First-principles data

* BiSb3STe5 (Pm), -1.2% uniaxial strain along [001]: r2SCAN+D3(BJ) V/N 32 Å³ per atom
* Cl6K2RbSc (R-3), uniaxial strain ∥ [11-20]: +1%: GGA-PBEsol static εr 6
* half-Heusler NiSbSc (F-43m): r²SCAN K0 112 GPa
* Hf2ZrGa3Al6 (Fmmm), -0.8% biaxial strain in the (001) plane: optB88-vdW N(E) within ~0.4 eV of EF 0.323 states/eV per atom
* Ag5Pt (P-62m): r²SCAN formation enthalpy 0.0 eV atom⁻¹
* AuCs2H5 (I4mm): PET-OMAD-S (machine-learned potential) isotropic shear modulus μ (Hill approximation) 4.63 GPa, E_Hill 12.17 GPa, C11 15.81 GPa, C12 7.20 GPa, C13 8.58 GPa, C33 19.17 GPa
* IrNi3Zr2 (R-3m): HSE V/N 14 Å³ per atom
* BrCl3CsCu2Rb (Cm): HSE formation enthalpy -1.3 eV atom⁻¹
* Br3CsK2 (I4/mmm): SevenNet-l3i5 (machine-learned potential) (remark: without LO-TO splitting) top zone-centre optical mode 101 1/cm
* C3Ge2Si5 (I-4m2): HSE min. optical phonon freq. at Γ (imag. as negative) 81.61 1/cm
* scheelite LuO4V, -1.2% (110) biaxial strain: SevenNet-0 (machine-learned potential) V/N 11 Å³ per atom [observed: unstrained LuO4V (I41/amd): volume = 12.80 Å³/atom (298 K, diffraction)]
* Br2PSbSr4 (I-4m2): GGA-PBEsol electron effective mass m* 0.36 m₀
* BGa3P4 (R3m), uniaxial strain ∥ [0001]: -2%: GFN1-xTB (tight binding) V/N 20 Å³ per atom
* AlCdSSb (R3m): r²SCAN formation enthalpy -0.6 eV atom⁻¹
* Ni2P2Y (P-3m1): LDA N(E) within ~0.2 eV of EF 0.711 states/eV per atom
* Sc2SeTe2 (Cc), strained +3% in shear between [010] and [001]: PET-OMat-S (machine-learned potential) elastic strain energy 2.605 meV/atom, σ_shear 0.974 GPa